Cu$_{3}$NbTe$_{2}$S$_{2}$ (#35) by r2SCAN meta-GGA → harmonic average of the effective mass of holes over crystal directions 0.466 m_e
TiMoN$_{2}$ (#187) by MACE-MPA-0 (machine-learned potential) → formation energy from the elements -0.97 eV per atom
Zr$_{3}$Ge$_{3}$N$_{8}$ (#146), -2% biaxial strain in the (0001) plane by DFT (PBEsol) → energy difference ΔE with respect to the unstrained lattice 9.278 meV atom⁻¹, mean in-plane normal stress in the tension-positive convention -6.008 GPa
In4Ga2NAs5 (C2) by PET-OMat-S (machine-learned potential) → arithmetic mean of the Voigt and Reuss shear moduli 29.49 GPa, Young's modulus (Voigt–Reuss–Hill average) 75.71 GPa
GeSb$_{2}$Se$_{2}$Te$_{2}$ (#119) by DFT (PBE) → volume 30.0 A^3/atom
C14 TaCr$_{2}$ by SCAN (remark: doubtful: it includes the strain energy of another functional's geometry) → formation energy from the elements -0.07 eV per atom [expt.: TaCr2 (Fd-3m): formation enthalpy -26.99 kJ/mol (298 K, heat capacity combined with earlier thermochemical measurements)]
scandium orthoaluminate (#12), +4.5% biaxial strain in the (001) plane by PET-OMat-S (machine-learned potential) → volume 12.3 A^3/atom [expt.: unstrained ScAlO3 (Pnma): volume 9.30 Å³/atom (283 K, diffraction)]
Pb$_{6}$S$_{5}$Te (#156) by MACE-MPA-0 (machine-learned potential) → formation energy from the elements -0.42 eV per atom